Simulation summary

formula & space group & case & measured & theory & remark & highest-frequency Γ mode without LO–TO splitting [1/cm] \\
\hline
HfCrN2 (hafnium chromium nitride) & #164 & - & - & MACE-MPA-0 (machine-learned potential) & without LO-TO splitting & 434 \\
NaCuSe (sodium copper selenide) & #129 & +1% uniaxial deformation along [110] & - & PBEsol & without LO-TO splitting & 193 \\
Al4P3As & #8 & - & - & GFN1-xTB (tight binding) & without LO-TO splitting & 395 \\
Nb4RuAlC2 & P-3m1 & - & - & PET-OMAD-S (machine-learned potential) & without LO-TO splitting & 664 \\
Nb2Ti3N5 & I4/mmm & - & - & MACE-MPA-0 (machine-learned potential) & without LO-TO splitting & 544 \\
NiAs-type titanium(II) sulfide & - & ε_biax = +0.75% in the (0001) plane & - & r2SCAN & without LO-TO splitting & 345 \\
MoCr3O8 (molybdenum chromium oxide) & #10 & - & - & PET-OMat-S (machine-learned potential) & without LO-TO splitting & 647 \\
nickel titanium & #123 & - & - & PBE & without LO-TO splitting & 209 \\
intermetallic Zr2NiCo3 & #166 & - & - & MACE-MPA-0 (machine-learned potential) & without LO-TO splitting & 294 \\
Pb2ZrNbO6 & P4/mmm & - & - & MACE-MPA-0 (machine-learned potential) & without LO-TO splitting & 615 \\
LiScS2 & R-3m & - & - & PBE & without LO-TO splitting & 367 \\
fluorite-type PtGa2 & Fm-3m & - & - & PBEsol & without LO-TO splitting & 174 \\
intermetallic CrNi4 & #87 & - & - & PBEsol & without LO-TO splitting & 290 \\
In2Al3NP4 & #160 & - & - & PET-MAD-S 1.6 (machine-learned potential) & without LO-TO splitting & 707 \\
TaAg & P4/nmm & on the lattice of ZrAg & - & PBEsol & without LO-TO splitting & 142 \\
Ba2NF & #164 & - & - & PBE & without LO-TO splitting & 410 \\
α-gallium & - & ε_biax = +0.5% in the (100) plane & unstrained Ga (Cmce): highest zone-centre phonon = 246 cm⁻¹ (Raman scattering) & SevenNet-0 (machine-learned potential) & doubtful: it relaxed to a cell whose proportions differ from the given one's by over 8%; without LO-TO splitting & 182 \\
rhombohedral BTO & #160 & -1.5% uniaxial deformation along [0001] & unstrained BaTiO3 (R3m): highest zone-centre phonon = 522 cm⁻¹ (single crystal, Raman scattering) & r2SCAN & without LO-TO splitting & 524 \\
NbFeZn2 & P4/mmm & - & - & PET-OMat-S (machine-learned potential) & without LO-TO splitting & 244 \\
Sn9Si (tin silicide) & #160 & - & - & PET-OMAD-S (machine-learned potential) & without LO-TO splitting & 308 \\
Ga2TeSe & #164 & -0.75% uniaxial deformation along [1-100] & - & PBE+D3(BJ) & without LO-TO splitting & 295 \\
HfZrC2 (hafnium zirconium carbide) & #166 & ε_biax = +2% in the (0001) plane & - & PET-MAD-S 1.6 (machine-learned potential) & without LO-TO splitting & 645 \\
intermetallic Rb2Ba3Sr3 & #160 & - & - & SevenNet-0 (machine-learned potential) & without LO-TO splitting & 106 \\
GeSiO4 & #20 & ε_biax = +0.5% in the (010) plane & - & MACE-MPA-0 (machine-learned potential) & without LO-TO splitting & 1066 \\
LaYGa2O6 & P4/mmm & - & - & MACE-MPA-0 (machine-learned potential) & without LO-TO splitting & 745 \\
intermetallic CoFe2Ni & #65 & - & - & PET-OMat-S (machine-learned potential) & without LO-TO splitting & 298 \\
Ge3Si & #164 & under biaxial strain of +2% in the (11-20) plane, other dimensions fixed & - & Tersoff (force field) & without LO-TO splitting & 410 \\
Ge3Sn & P3m1 & - & - & GFN1-xTB (tight binding) & without LO-TO splitting & 248 \\
Ba2BiNbO6 & Fm-3m & - & - & MACE-MPA-0 (machine-learned potential) & without LO-TO splitting & 743 \\
B2 AlNi & #221 & - & - & MACE-MPA-0 (machine-learned potential) & without LO-TO splitting & 275 \\
GeSb2O6 & P-31m & - & - & MACE-MPA-0 (machine-learned potential) & without LO-TO splitting & 597 \\
intermetallic HfNb & #8 & - & - & PET-MAD-S 1.6 (machine-learned potential) & without LO-TO splitting & 190 \\